First-principles data

| Crystal | Space group | System | measured | Functional | V/N [A^3/atom] |
|---|---|---|---|---|---|
| BeMnTa | No. 38 | - | - | DFT (r2SCAN) | 12.7 |
| Ti2CsICl4 | No. 65 | - | - | r2SCAN+U+rVV10 | 30.0 |
| Be2LiKF6 | No. 15 | - | - | DFT (r2SCAN) | 11.1 |
| Cu3O4 | I41/amd | - | - | DFT (r2SCAN) | 9.8 |
| FeSr2LiN2 | No. 136 | - | - | DFT (r2SCAN) | 18.2 |
| Ca2Ba2P2O | No. 139 | - | - | r2SCAN+rVV10 | 25.4 |
| PdLi2 | No. 191 | - | volume 14.02 Å³/atom (diffraction) | DFT (r2SCAN) | 13.8 |
| Mn2RbAsS | No. 107 | - | - | r2SCAN+rVV10 | 23.3 |
| Ba2PtO2 | I4/m | no spin | - | hybrid DFT (HSE06) | 20.9 |
| Pb3Hg4Pd3 | No. 229 | - | - | r2SCAN+rVV10 | 22.4 |
| cubic sodium bismuthide | - | - | - | r2SCAN+rVV10 | 26.8 |
| Li2KTe2 | No. 139 | - | - | DFT-PBE | 28.5 |
| Na2As2Se3S | No. 1 | - | - | DFT (r2SCAN) | 25.3 |
| YEuIF4 | No. 129 | - | - | DFT (r2SCAN) | 20.2 |
| AlPt2Lu2 | No. 71 | - | - | DFT (r2SCAN) | 19.8 |
| AuTeBr8 | No. 2 | - | volume 33.77 Å³/atom (diffraction) | r2SCAN+D4 | 33.6 |